Computed values

TaWNi$_{12}$Ga$_{2}$ intermetallic (I4/mmm, No. 139) | DFT (PBEsol) | DOS near E$_{F}$ (about ±0.4 eV) 0.549 states/eV per atom | mixing enthalpy with respect to P4/mmm WNi$_{6}$Ga and P4/mmm TaNi$_{6}$Ga -3.146 meV/atom
Au$_{4}$InSn$_{2}$ intermetallic (Pbam, No. 55), silver replacing gold (AgAu) (next to 2 Au, 2 In and 3 Sn), 1 out of 16 | HSEsol (remark: doubtful) | DOS near E$_{F}$ (about ±0.4 eV) 0.279 states/eV per atom
Ba2SrMg (P4mm), (110) surface, 9.0 Å film | BEEF-vdW | DOS near E$_{F}$ (about ±0.2 eV) 1.469 states/eV per atom
HfNiAl intermetallic (P-62m, No. 189), gold replacing nickel (AuNi) (6-fold site), 1 out of 9 | WC (remark: doubtful: it includes the strain energy of another functional's geometry) | substitution energy E$_{sub}$ 0.7 eV
MgYAuAg intermetallic, (110) film, ~7 Å thick, outermost Ag replaced by Hg | HSE06 hybrid DFT | DOS near E$_{F}$ (about ±0.2 eV) 0.581 states/eV per atom
calcium nickel silver antimonide (Ca$_{2}$Ni$_{3}$AgSb$_{4}$) (P-4m2, No. 115), neutral calcium vacancy (VCa), 30-atom supercell, elemental reference states | r2SCAN meta-GGA | E$_{f}$ 3.2 eV
calcium ruthenium iridium silicide (CaRuIrSi$_{2}$) (I-4m2, No. 119), (100)-oriented surface, 8.2 Å thick layer | rev-vdW-DF2 | DOS near E$_{F}$ (about ±0.2 eV) 0.572 states/eV per atom
MgCd2Cl6, sheet | HSEsol | EA 3.4 eV
yttrium indium carbide (Y$_{6}$In$_{2}$C) (Fm-3m, No. 225), (111)-oriented surface, 5.6 Å thick layer | r²SCAN+D3(BJ)-ATM+SOC | vacuum work function 3.7 eV
Ta5Al3 (Fmmm), neutral Al vacancy (9-fold site), 32-atom cell | DFT (PBEsol) | DOS near E$_{F}$ (about ±0.4 eV) 0.567 states/eV per atom
strontium copper silicide (SrCuSi$_{3}$) (I4mm, No. 107), neutral silicon vacancy (VSi) (4-fold site), simulation box of 25 atoms | r²SCAN+D3(BJ)-ATM | DOS near E$_{F}$ (about ±0.4 eV) 0.260 states/eV per atom
lead cadmium sulfide (Pb$_{2}$CdS$_{3}$) (Cmcm, No. 63), (001)-oriented surface, 5.8 Å thick layer | r2SCAN meta-GGA | calculated bandgap 1.8 eV
CaAl2O4 (P21/m), Fe substituting for Al (site 1 of 2), 1 in 8 | MS0 | total magnetic moment per cell 3 μ_B | max. atomic spin moment m$_{s}$ 2.724 μ_B
Zr (Fm-3m, No. 225), (110)-oriented surface, 11.0 Å thick layer | HSE06 hybrid DFT | calculated bandgap 0.0 eV [measured: bulk Zr (P63/mmc): band gap = 0 eV (a metal, no gap)]
platinum silver oxide (PtAgO$_{2}$) (C2/m, No. 12), iridium replacing platinum (IrPt), 1 out of 6 | r2SCAN meta-GGA | total magnetic moment per cell 1 μ_B | max. atomic spin moment m$_{s}$ 0.385 μ_B
Pd$_{8}$InGa$_{2}$ intermetallic (Immm, No. 71), (001)-oriented surface, 12.1 Å thick layer | HSE06 hybrid DFT | calculated bandgap 0.0 eV